DFT results

ordered NbAs0.5P0.5 (space group Imm2)
functional: optB88-vdW
remark: doubtful
density of states within about 0.2 eV of the Fermi level: 0.189 states/eV per atom
mean Fermi velocity: 3.047 10⁵ m/s

beta-K2CO3
functional: r2SCAN meta-GGA
lattice constant a: 5.592 Å
lattice constant b: 10.03 Å
lattice constant c: 6.750 Å
β of the conventional cell: 100.8 °

MoPb2 (0001) (space group P6222), 5.0 Å thick film
functional: DFT (PBEsol)
surface energy: 0.24 J/m²

Ga4PbSi (space group R3m), Cd_{Pb} defect, substitution level 1/4
functional: WC
density of states within about 0.4 eV of the Fermi level: 0.402 states/eV per atom

LaYPt4Si4 (space group Cmmm), Vac_{Pt}× defect (site 1 of 2), 30-atom host supercell
functional: DFT (PBE)
density of states within about 0.4 eV of the Fermi level: 0.391 states/eV per atom

ordered Sc0.5Al0.5N (space group Pmmm), Vac_{N}× defect (next to 2 Al and 4 Sc), biaxially strained by +1.6% in the (100) plane ({110} in cubic notation), cell of 64 atoms, elemental reference states
functional: r²SCAN+D3(BJ)
remark: doubtful: it includes the strain energy of another functional's geometry
formation energy: 4.16 eV

Ca2SbCl (11-20) (space group P3m1), 4.6 Å thick film
functional: DFT-LDA
remark: doubtful: it includes the strain energy of another functional's geometry
surface energy: 0.52 J/m²

TaSi2, (0001)-cut slab, thickness ≈ 9 Å, Zr substituted for the outermost Ta
functional: DFT (PBEsol)
work function: 3.46 eV

Pt3TeSSe4 (space group Cm), S_{Se}× defect (site 4 of 4), 27-atom host supercell
functional: GFN1-xTB (tight binding)
density of states within about 0.4 eV of the Fermi level: 0.187 states/eV per atom

YAl4GaN6 (space group C2)
functional: MACE-MPA-0 (machine-learned potential)
bulk modulus: 208 GPa

Co (space group Im-3m)
functional: DFT (PBE)
volume: 11.0 Å³ per atom
lab value: Co (Fm-3m): volume 11.17 Å³/atom (diffraction)

Ba2CuO3 (space group Immm)
functional: DFT (PBE)
formation energy: -2.07 eV per atom